Computed values

Within DFT-LDA, the (110) facet of Ge4TiV in F222, No. 22 (slab thickness = 4.3 Å) is found to have a vacuum work function of 4.66 eV.

The (001) facet of Al2Cu3 in C2/m, No. 12 (slab thickness = 8.5 Å) was studied in GGA-PBEsol, where its vacuum work function equals 4.42 eV.

Within GGA-PBEsol, the (110) facet of IrRuSi2 in P4/mmm, No. 123 (slab thickness = 10.5 Å) is found to have a vacuum work function of 4.86 eV.

When TaS2 (P63/mmc) is measured, the work function is 5.6 eV. An atomically thin sheet of tantalum disulphide (TaS2) in R-3m, No. 166 (1 monolayer) was studied in PBE+D3(BJ), where its vacuum work function equals 5.02 eV.

The (110) facet of CsCl-type rhodium aluminide (slab thickness = 8.5 Å) was studied in r²SCAN, where its vacuum work function equals 4.87 eV.

Within GGA-PBE, the (100) facet of GeNiTi in Pnma, No. 62 (slab thickness = 12.4 Å) is found to have a vacuum work function of 2.69 eV.

Measurements on NbN (phase not stated) find a work function of 3.92 eV. The (10-10) surface of δ′-NbN in P63/mmc (5.2 Å film) was studied in GGA-PBE, where its vacuum work function equals 3.55 eV.

A (100) film of YScN2 (about 8 Å thick ({110} on the underlying cubic axes), with In for the outermost Y) was studied in GGA-PBE, where its vacuum work function equals 4.44 eV.

The (101) facet of B2Ir2Zn in I4/mmm, No. 139 (slab thickness = 8.7 Å) was studied in GGA-PBE, where its vacuum work function equals 4.53 eV.

The (100) facet of CoHfNiSi2 in P4/nmm, No. 129 (slab thickness = 3.7 Å) was studied in GGA-PBEsol, where its vacuum work function equals 4.69 eV.

Experimentally, PtTe2 (1T, P-3m1) has a work function of 4.65 eV (single crystal, (001) face, ultraviolet photoelectron spectroscopy). Within GGA-PBEsol, the (11-20) surface of PtTe2 in P-3m1 (10.1 Å film) is found to have a vacuum work function of 4.82 eV.

A (100)-oriented slab of B2Ta3 (≈9 Å thick, Ta → Nb substitution at the outermost Ta sites) was studied in DFT-LDA, where its vacuum work function equals 3.83 eV.